trigonal La2YC in P-3m1 was studied in DFT-r2SCAN, where its bulk modulus equals 41 GPa.

hexagonal BaAu3Zn2 in P6/mmm was studied in DFT-r2SCAN, where its bulk modulus equals 80 GPa.

orthorhombic PaVO5 in Pbcm was studied in r2SCAN+U, where its bulk modulus equals 157 GPa.

Within DFT-r2SCAN, hexagonal SmTaN2 in P6_3/mmc is found to have a bulk modulus of 251 GPa.

orthorhombic Th2Pt3Al5 in Cmc2_1 was studied in DFT-r2SCAN, where its bulk modulus equals 128 GPa.

Within r2SCAN+U, orthorhombic MnVO4 in Pnma is found to have a bulk modulus of 79 GPa.

hexagonal NiRu3 in P6_3/mmc was studied in DFT-r2SCAN, where its bulk modulus equals 311 GPa.

Within DFT-r2SCAN, cubic Os3Sn7 in Im-3m is found to have a bulk modulus of 133 GPa.

Within DFT-r2SCAN, Mn2Pd3 in I4/mmm is found to have a bulk modulus of 148 GPa.

orthorhombic Tc2Si in Pnma was studied in DFT-r2SCAN, where its bulk modulus equals 244 GPa.

orthorhombic InAlSeS2 in Cmc2_1 was studied in DFT-r2SCAN, where its bulk modulus equals 26 GPa.

Within DFT-r2SCAN, orthorhombic SrHgAl in Imm2 is found to have a bulk modulus of 47 GPa.

Within DFT-r2SCAN, cubic LiPt7 in Fm-3m is found to have a bulk modulus of 242 GPa.

Within DFT-r2SCAN, tetragonal Ca5Au2N4 in P4/ncc is found to have a bulk modulus of 72 GPa.

Within DFT-r2SCAN, tetragonal Mn7GaN2 in P4/mmm is found to have a bulk modulus of 121 GPa.

hexagonal Hf9Re4As in P6_3/mmc was studied in DFT-r2SCAN, where its bulk modulus equals 152 GPa.

Within DFT-r2SCAN, triclinic AgV2O6 in P-1 is found to have a bulk modulus of 98 GPa.

trigonal Mn5Co6Ga in P-3m1 was studied in DFT-r2SCAN, where its bulk modulus equals 185 GPa.

Within DFT-r2SCAN, orthorhombic Cs3Cd7 in Cmmm is found to have a bulk modulus of 18 GPa.

Within r2SCAN+rVV10, double perovskite Ca2MgWO6 is found to have a bulk modulus of 155 GPa.

orthorhombic Sr2In3 in Fdd2 was studied in DFT-r2SCAN, where its bulk modulus equals 35 GPa.

Within r2SCAN+rVV10, orthorhombic Lu7Ni2Te2 in Imm2 is found to have a bulk modulus of 72 GPa.

Hf3NbC4 in Pm-3m was studied in DFT-r2SCAN, where its bulk modulus equals 263 GPa.

Within DFT-r2SCAN, monoclinic Mg3Al2N4 in C2/c is found to have a bulk modulus of 140 GPa.

Within DFT-r2SCAN, orthorhombic Nb5Ga in Cmmm is found to have a bulk modulus of 171 GPa.

Within DFT-r2SCAN, tetragonal La8Sn5Te in I-4 is found to have a bulk modulus of 50 GPa.

Within DFT-r2SCAN, NbP in I41md is found to have a bulk modulus of 195 GPa. Experimentally, NbP (I41md) has a bulk modulus of 207 GPa (synchrotron XRD in a diamond anvil cell).

Within DFT-r2SCAN, trigonal ScPd2In2 in P-3m1 is found to have a bulk modulus of 107 GPa.

Within DFT-r2SCAN, tetragonal MgSc2S3 in I4/mmm is found to have a bulk modulus of 95 GPa.

Within r2SCAN+U, Li6Ni9FeO20 in P-1 is found to have a bulk modulus of 99 GPa.

Within DFT-r2SCAN, ordered inverse spinel Mn2TiO4 is found to have a bulk modulus of 157 GPa.

monoclinic ZrSnTe4 in P2/m was studied in DFT-r2SCAN, where its bulk modulus equals 17 GPa.